Calculated properties

SnSi4C5 in #160 (uniaxial strain ∥ [11-20]: +3%, transverse dimensions constant) was studied in r2SCAN, where its computed min. direct gap equals 3.031 eV.
hcp ruthenium in #194 (under biaxial strain of -1% in the (0001) plane) was studied in PBEsol, where its volume equals 13.1 Å³ per atom. In the lab, unstrained Ru (P63/mmc) shows a volume of 13.57 Å³/atom (diffraction).
Within LDA, NbTaN2 in #156 is found to have an average DOS within approximately ±0.2 eV of the Fermi level of 0.246 states/eV per atom and a mean Fermi speed of 3.474 10⁵ m/s.
Within PBEsol, Pb3GeSn2 in Imm2 is found to have a formation energy per atom of 0.20 eV/atom.
nickel in #225 was studied in PBE, where its average DOS within approximately ±0.2 eV of the Fermi level equals 1.694 states/eV per atom, its mean Fermi speed equals 2.796 10⁵ m/s, its spin polarisation near the Fermi level equals -79.91 %, its isotropic shear modulus μ (Hill approximation) equals 94.54 GPa, its Young's modulus (Voigt–Reuss–Hill average) equals 244.3 GPa and its C11 equals 274.9 GPa. Experimentally, it has a shear modulus of 76 GPa (fcc), a Young's modulus of 210 GPa (approximate) and a C11 of 251 GPa (fcc, single crystal).
Within PBE, α-gallium nitride (under biaxial strain of +1.5% in the (0001) plane) is found to have a unit cell dimension a of 3.267 Å, a c lattice constant of 5.210 Å, a density of 5.774 g/cm³, a nearest-neighbor distance averaged over all atoms of 1.980 Å, a shortest N–X distance (X in the first shell) of 1.980 Å and a largest N–ligand distance in the first coordination shell of 1.987 Å. Measurements on unstrained GaN (P63mc) find a = 3.18, c = 5.166 Å (300 K) and a density of 6.15 g/cm³ (298 K).
GaIn2NSb2 in #156 was studied in PET-OMat-S (machine-learned potential), where its formation energy per atom equals 0.18 eV/atom.
Within rigid-ion Morse (force field), ilmenite-type zinc metastannate in #148 is found to have a C44 of 40.33 GPa.